With r²SCAN, we obtain for LuLaC2 in R-3m (remark: doubtful) a lattice parameter c of 17.89 Å.

With GFN1-xTB (tight binding), we obtain for 3R-molybdenum diselenide (under uniaxial strain of +1% in the [1-100] direction) (remark: without LO-TO splitting) an ω_max(Γ) of 289 cm⁻¹. As measured, MoSe2 (monolayer, P63/mmc) has a highest zone-centre phonon of 355.1 cm⁻¹ (monolayer, 4 K, near-resonant Raman).

With PET-OMAD-S (machine-learned potential), we obtain for Nb6CN2 in P312 a C44 of 118.2 GPa, a Poisson's ratio from the Hill-averaged bulk and shear moduli of 0.305, a longitudinal sound speed in the polycrystalline material of 6.633 km s⁻¹, an isotropic aggregate VS of 3.516 km s⁻¹ and an elastic Debye temperature θD of 492.9 K.

With GAM, we obtain for BaPtInSn2 in Imm2 an atomic volume of 29.0 A^3/atom.